Simulation summary

r2SCAN gives Cr3Ir7 (space group P21/m) an elastic shear modulus of 171 GPa and a modulus of elasticity in tension of 421 GPa.
PBEsol gives C49 ZrSi2 a density of 5.00 g/cm3, a decomposition energy (negative if stable) of -75 meV/atom and a total density of states (TDOS) at E_F of 0.21 per eV per atom. Experiment gives ZrSi2 (Cmcm) a density of 4.87 g/cm³ (orthorhombic).
r2SCAN predicts that a neutral lead vacancy (V_Pb) in Pb2ZrTiO6 (space group No. 107) has a net moment change per monovacancy (ΔM_vac) of 0.00 μB.
HSE06 predicts that GeSiSe3 (space group No. 14) has a calculated smallest direct band-gap energy E_g,dir of 2.31 eV and a calculated SOC-corrected band gap of 2.23 eV.
RPBE predicts that the (103) surface of Hf2Pd3Cu (space group P4mm) has an energy of hydrogen adsorption with the revised Perdew–Burke–Ernzerhof (RPBE) functional of -0.92 eV.
r2SCAN+rVV10 gives the (101) surface of Sr(OH)2 (space group Pnma) a surface energy of 0.45 J/m2.
HSE06 predicts that BaTeO3 (space group No. 11) has a magnetic moment per atom of 0.00 μB per atom.
r2SCAN gives Bi2ZrO5(210) surface (space group No. 62) a surface energy of 0.70 J/m2.
HSE06 predicts that K2SnO3 (space group No. 62) has an average volume per atom of 17.6 A^3/atom. Measurements on K2SnO3 (Pnma) find a volume of 17.66 Å³/atom (diffraction).
r2SCAN gives Ir2NbAl (space group P4/mmm) a density of 14.32 g/cm3, a decomposition energy (negative if stable) of -19 meV/atom, a cohesive energy (E_coh) of 6.93 eV atom⁻¹ and a total density of states (TDOS) at E_F of 0.42 per eV per atom.
r2SCAN+U gives Li3MnCr2O6 (space group No. 2) a K_0 of 126 GPa.
r2SCAN+rVV10 predicts that LaMgGa4 (space group No. 191) has a magnetic moment per atom of 0.00 μB per atom.
RPA on RPBE's orbitals, for r2SCAN's lowest face predicts that BaTa2Nb2O6 (space group P4/mmm) has a RPA surface energy of 1.34 J/m2.
r2SCAN+rVV10 gives Ba5O4 (space group No. 87) a formation energy of -2.45 eV atom⁻¹.
r2SCAN, against HSE06's band edges predicts that interstitial S in monoclinic LaTaO4 (space group P21/c) has a position of the defect's donor level below E_CBM of 2.29 eV, an acceptor CTL w.r.t. VBM of 3.20 eV and a depth ΔE of the deepest defect level from the closer of E_c and E_v of 2.29 eV.
derived from HSE06, and from the study of doping limits (r2SCAN, against HSE06's band edges) gives HfOS (space group P213) an energy difference between the n-type and p-type doping limits of 3.44 eV.